DFT results

Within PET-OMAD-S (machine-learned potential), monoclinic AlNbO₄ (remark: without LO-TO splitting) is found to have a top optical phonon of 913 cm⁻¹.

MnSb₂ (space group I4/mcm) was studied in r²SCAN (remark: without LO-TO splitting), where its top optical phonon equals 188 cm⁻¹.

SnZn4Se5 (space group Imm2) (+1% biaxial strain in the (001) plane, other dimensions held) was studied in PBEsol (remark: without LO-TO splitting), where its top optical phonon equals 218 cm⁻¹.

Within PBEsol, TaAlSi (space group P3₂12) is found to have a resistivity at 300 K of 32 μΩ cm.

Experiment gives BeTe (F-43m) a smallest direct gap of 4.2 eV. Within DD-PBE0, BeTe (space group F4̄3m) is found to have a calculated smallest direct gap of 4.444 eV.

In experiments on CN (Pnnm), a = 3.935 Å (single crystal, synchrotron single-crystal XRD, on the paper's own axes). Within r²SCAN, CN (space group Pnnm) (+1% equibiaxial strain in (010)) is found to have a lattice constant a of 3.977 Å, a lattice constant b of 5.268 Å, a lattice constant c of 2.390 Å, a density of 3.451 g/cm³, a mean distance to the nearest neighbour of 1.439 Å and a shortest distance from N to its first shell of neighbours of 1.439 Å.

MgAl2SnO6 (space group P-3m1) was studied in rVV10, where its lowest optical phonon at the zone centre (negative if imaginary) equals 58.21 cm⁻¹.

Within r²SCAN, TaC (space group P6̄2m) (in the TaN lattice) is found to have a density of states within about 0.2 eV of the Fermi level of 0.593 states/eV per atom.

In experiments on unstrained Li2O (Fm-3m), the static permittivity is 6 (at 7-15 GHz, before irradiation, microwave cavity perturbation). Within r²SCAN, Li₂O (space group Fm3̄m) (+1.5% uniaxial strain parallel to [001]) is found to have a static permittivity of 7.

When AlAs (F-43m) is measured, the volume is 22.67 Å³/atom (diffraction). Within revTPSS, AlAs is found to have a volume of 23 Å³ per atom.

TiV2Mo9 (space group Immm) was studied in PBEsol+SOC, where its density of states within about 0.4 eV of the Fermi level equals 0.614 states/eV per atom.

Within r²SCAN, InGaTe₂ (space group P4/mmm) (at 6 GPa) is found to have a resistivity at 300 K of 18 μΩ cm.